DFT results

1. rhombohedral Ti4C3N (space group No. 166), (0001) in-plane biaxial strain of +1.2%: PBEsol lattice strain Δd/d0 of the (0001) planes -0.605 %
2. monoclinic Pb6S3SeTe2 (space group No. 12): PBE shear modulus (VRH average) 26.34 GPa, Hill-averaged Young's modulus 66.34 GPa, Poisson's ratio (Voigt–Reuss–Hill average) 0.260, speed of sound (longitudinal, polycrystalline) 3.253 km s⁻¹, transverse elastic wave velocity in the polycrystal 1.853 km s⁻¹
3. BaTiO3 (space group Amm2), at 5 GPa: PBEsol mean atomic volume 12.3 Å³ per atom [measured: BaTiO3 (Amm2) at ambient pressure: volume 12.87 Å³/atom (diffraction)]
4. hexagonal-diamond Ge (space group P63/mmc): CHGNet 0.3.0 (machine-learned potential) stiffness matrix element C44 6.47 GPa, Poisson's ratio (Voigt–Reuss–Hill average) 0.473, theoretical Vickers hardness (Hv, empirical model) 0.420 GPa, speed of sound (longitudinal, polycrystalline) 3.264 km s⁻¹, transverse elastic wave velocity in the polycrystal 0.742 km s⁻¹, Debye temperature derived from elastic moduli 87.68 K [measured: Ge (Fd-3m): microindentation hardness 7.644 GPa, longitudinal speed of sound 5400 m/s (low frequency), transverse speed of sound 3.18 km/s (298 K, quasi-isotropic); Ge (diamond, Fd-3m): Poisson's ratio 0.27 (300 K); Ge (phase not stated): Debye temperature 366 K (1 to 4 K, calorimetric)]
5. rhombohedral AgSbTi2O6 (space group No. 146), -2.25% (0001) biaxial strain, out-of-plane dimension fixed: PBE calculated band gap Eg 2.18 eV
6. cubic ordered In0.75Ga0.25Sb (space group No. 215): PBEsol stiffness matrix element C11 64.21 GPa, stiffness matrix element C12 34.83 GPa
7. B2 MgAg (space group Pm-3m), -0.75% biaxial strain in the (111) plane: PBE mean density of states in a window of roughly ±0.2 eV centred on EF 0.284 states/eV per atom, mean Fermi speed 12.88 10⁵ m/s
8. monoclinic ordered HgS0.5Se0.5 (space group No. 8): MACE-MPA-0 (machine-learned potential) shear modulus (VRH average) 13.03 GPa, Hill-averaged Young's modulus 35.51 GPa, Poisson's ratio (Voigt–Reuss–Hill average) 0.362, speed of sound (longitudinal, polycrystalline) 2.872 km s⁻¹, transverse elastic wave velocity in the polycrystal 1.335 km s⁻¹, Debye temperature derived from elastic moduli 145.5 K
9. monoclinic AlGa5P6 (space group No. 8), (100) in-plane biaxial strain of +2%: GFN1-xTB (tight binding) mean atomic volume 23.0 Å³ per atom
10. orthorhombic ordered Mg0.375Zn0.625O (space group No. 44): PBE a-axis length 6.589 Å, unit-cell edge length b 7.910 Å, c 7.901 Å, ρ 4.257 g/cc, average nearest-neighbor distance 1.969 Å, distance from oxygen to the closest atom in its first coordination shell 1.958 Å
11. orthorhombic ZnGaAlO4 (space group No. 74): PBE calculated band gap Eg 3.26 eV
12. orthorhombic CsCu2Cl3 (space group No. 63), +1.6% (001) biaxial strain, out-of-plane dimension fixed: PBEsol electron effective mass m* 0.41 m_0
13. orthorhombic K2CuAs (space group No. 63), (001) in-plane biaxial strain of -1.5%: PBE electron effective mass m* 0.28 m_0
14. Ag (space group Fm-3m): CHGNet 0.3.0 (machine-learned potential) mean atomic volume 18.0 Å³ per atom [measured: volume 16.87 Å³/atom (diffraction)]
15. orthorhombic CuGeSSe (space group No. 31): rev-vdW-DF2 mean density of states in a window of roughly ±0.2 eV centred on EF 0.443 states/eV per atom
16. trigonal ordered MgCl1.5Br0.5 (space group No. 156): PBE+D3(BJ) a-axis length 3.668 Å, c 11.88 Å, ρ 2.818 g/cc, average nearest-neighbor distance 2.534 Å